Calculated properties

* W2Ti2C3 [R-3m, No. 166]: r2SCAN shear modulus of elasticity 163.5 GPa, Young's modulus 415 GPa
* NbBeRbO4 [Pna2_1, No. 33]: HSE06 calculated bandgap 6.15 eV
* RuAs4 [P2_1/c, No. 14], no spin: r²SCAN+rVV10 V/N 18.7 Å^3/atom
* InPd7 [Fm-3m, No. 225]: r2SCAN volumetric mass density 11.59 g/cc, energy of cohesion 4.13 eV/atom, electronic DOS g(EF) 1.351 per eV per atom
* SrSn4 [R-3m], no spin: r²SCAN+rVV10 V/N 33.9 Å^3/atom [experiment: SrSn4 (Cmcm): volume = 28.32 Å³/atom (293 K, diffraction)]
* SnMgNd2O6 [P2_1/c, No. 14]: r2SCAN enthalpy of formation -3.04 eV/atom
* cubic BAs: diffusion Monte Carlo on cohesion (with LDA's fixed nodes, against r²SCAN) ΔE_coh (DMC − DFT) 0.01 eV/atom
* SnBi2Se4 [R-3m, No. 166], (0001) surface plane: r²SCAN+rVV10 ionisation energy 5.84 eV
* CuNi2Ba2N2 [C2/c, No. 15]: PBEsol enthalpy of formation -0.39 eV/atom
* Ta2MgN4 [Pnma, No. 62]: r2SCAN enthalpy of formation -1.16 eV/atom
* zeta-Ta4C3 [R-3m]: r2SCAN shear modulus of elasticity 189 GPa, Young's modulus 469 GPa
* Mn7Bi5O18 [P-1, No. 2]: r2SCAN B0 134 GPa
* Ni5MgSc [P4/nmm, No. 129]: r2SCAN V/N 13.0 Å^3/atom
* RbAu [P63/mmc]: r2SCAN net magnetization 0.00 μB per atom
* Rb7K2Pt2C4I5 [C2/m]: HSE06 calculated bandgap 1.82 eV
* Pt2P [P2_1, No. 4], no spin: r2SCAN calculated bandgap 0.00 eV
* Ta3LiN4 [Pmma, No. 51], (001) surface plane: r2SCAN vacuum work function 3.80 eV
* NaHg6InSi4O4F24 [C2], (11-1) surface: r2SCAN γ_surf 0.36 J m-2
* V2SiO4 [Fddd, No. 70]: r2SCAN volumetric mass density 4.31 g/cc, signed distance to the hull of all other phases (positive above) 173 meV atom⁻¹, energy of cohesion 6.07 eV/atom
* NbSiSb [P4/nmm, No. 129], no spin: r²SCAN+rVV10 V/N 18.1 Å^3/atom
* AuSrSb [P-6m2, No. 187]: r²SCAN+rVV10 V/N 28.1 Å^3/atom [experiment: AuSrSb (P63/mmc): volume = 27.40 Å³/atom (diffraction)]
* ordered CrBr1.5Cl1.5 [R32, No. 155]: r²SCAN+U calculated bandgap 1.61 eV
* InHg2AgTe4 [P-42m, No. 111]: r²SCAN+rVV10 net magnetization 0.00 μB per atom
* PtY2Se4 [P2_1/m, No. 11]: r²SCAN+rVV10 volumetric mass density 6.74 g/cc, signed distance to the hull of all other phases (positive above) 98 meV atom⁻¹, energy of cohesion 5.24 eV/atom
* Ni5La12Ca3N15 [P2, No. 3]: r2SCAN V/N 17.3 Å^3/atom
* Fe11O16 [Imma, No. 74], couplings: orders-hse06, transition: Néel, kelvin: 300: HSE06 fit to orders, Monte Carlo (remark: classical, and 1020 K with the quantum factor) Néel temperature from HSE06 energy mapping 732 K
* Zn2GeS4 [I-4, No. 82]: the Wannier-Mott model (on r²SCAN's masses and permittivity) (remark: by the Wannier-Mott model) calculated exciton binding energy Eb accounted for in the optical band gap 0.07 eV
* Sn5Ni24Mn3 [Pm-3m, No. 221], (100) surface plane: r2SCAN γ_surf 1.94 J m-2
* BaB4O7 [Pmn2_1, No. 31], (111) surface plane: r2SCAN γ_surf 0.97 J m-2
* Ca2BN2H [Pnma, No. 62]: r2SCAN enthalpy of formation -1.21 eV/atom
* Rh2Fe4O9 [P-3c1, No. 165]: r2SCAN shear modulus of elasticity 79 GPa, Young's modulus 211 GPa
* PtCrTi2 [Fm-3m, No. 225]: PBEsol net magnetization 0.00 μB per atom